Simulation summary

With r²SCAN, we obtain for Li3LaPSb (P3m1, no. 156) a computed max. energy gap near E_F of 0.613 eV and a computed energy separation between the highest filled and lowest empty states of 0.613 eV. With AM05, we obtain for K2NiF4 (I4/mmm, no. 139) (remark: doubtful) a computed max. energy gap near E_F of 2.058 eV. With RPBE+D3, we obtain for a substitutional Cl impurity at the S site (ClS) (site 2 of 2) in 4H-SnS2 (P63mc, no. 186) (1 of 16 replaced) (remark: doubtful) a computed max. energy gap near E_F of 0.972 eV. In experiments on undoped SnS2 (4-layer polytype, P63mc), the band gap is 2.22 eV (optical absorption). With LDA, we obtain for a neutral Si vacancy in 2H-SiC (P63mc) (36-atom cell) a computed max. energy gap near E_F of 1.718 eV and a computed energy separation between the highest filled and lowest empty states of 0.000 eV. Experimentally, undoped SiC (2H, P63mc) has a band gap of 3.2 eV. Calculations on alpha-quartz SiO2 (P3221, no. 154) with HSE06@PBE yield a computed max. energy gap near E_F of 7.545 eV and a computed energy separation between the highest filled and lowest empty states of 7.545 eV. Experimentally, SiO2 (P3221) has a band gap of 8.9 eV (α-quartz). Calculations on tetragonal TlInTe2 (I4/mcm, no. 140) with HSE06@PBE yield a computed max. energy gap near E_F of 1.001 eV and a computed energy separation between the highest filled and lowest empty states of 1.001 eV. Measurements on TlInTe2 (I4/mcm) find a band gap of 0.86 eV (indirect). With HSE, we obtain for double perovskite Cs2AgInBr6 (Fm-3m) (remark: doubtful) a computed max. energy gap near E_F of 1.171 eV. Experimentally, Cs2AgInBr6 (Fm-3m) has an optical gap of 2.36 eV (powder, diffuse reflectance). With WC, we obtain for a substitutional Bi impurity at the Sn site (BiSn) in SnGeO4 (P-421m, no. 113) (1 of 4 replaced) a computed max. energy gap near E_F of 0.457 eV and a computed energy separation between the highest filled and lowest empty states of 0.000 eV. Calculations on a substitutional As impurity at the P site (AsP) in zinc-blende AlP (F-43m, no. 216) (1 of 16 replaced) with rSCAN yield a computed max. energy gap near E_F of 1.829 eV and a computed energy separation between the highest filled and lowest empty states of 1.829 eV. As measured, undoped AlP (F-43m) has a band gap of 2.5 eV. Calculations on AgHF2 (R-3m, no. 166) with PBE+D3(BJ) yield a computed max. energy gap near E_F of 1.675 eV and a computed energy separation between the highest filled and lowest empty states of 1.675 eV. With rSCAN, we obtain for Ge3Si3N8 (R3) a computed max. energy gap near E_F of 3.678 eV and a computed energy separation between the highest filled and lowest empty states of 3.678 eV. Calculations on dolomite-type BaB2TiO6 with HSE yield a computed max. energy gap near E_F of 4.237 eV and a computed energy separation between the highest filled and lowest empty states of 4.237 eV. With HSE06+D3(BJ), we obtain for a substitutional F impurity at the O site (FO) in thenardite (Na2SO4) (Fddd, no. 70) (1 of 16 replaced) a computed max. energy gap near E_F of 3.009 eV, a computed energy separation between the highest filled and lowest empty states of 2.814 eV, a total magnetization of the cell of 1 Bohr magnetons and a largest local spin magnetic moment μ_spin of 0.136 Bohr magnetons. Calculations on rock-salt CaS with r²SCAN0+D4 yield a computed max. energy gap near E_F of 4.316 eV and a computed energy separation between the highest filled and lowest empty states of 4.316 eV. Measurements on it find a band gap of 4.43 eV (NaCl structure, 2 K, indirect, X-Gamma). Calculations on a substitutional Sb impurity at the Se site (SbSe) in Mg6S5Se (P3m1, no. 156) (1 of 4 replaced) with GGA-PBE (remark: doubtful: the moment doesn't fit the electron count, so bands are partly filled on this k-mesh) yield a computed max. energy gap near E_F of 1.332 eV and a computed energy separation between the highest filled and lowest empty states of 0.000 eV. Calculations on a substitutional Cl impurity at the S site (ClS) in CuAlSSe (Cm, no. 8) ((11-20) biaxial strain ε_∥ = -2.25% (ordered-cell indexing), 25% Cl) with LDA yield a computed max. energy gap near E_F of 0.220 eV and a computed energy separation between the highest filled and lowest empty states of 0.000 eV.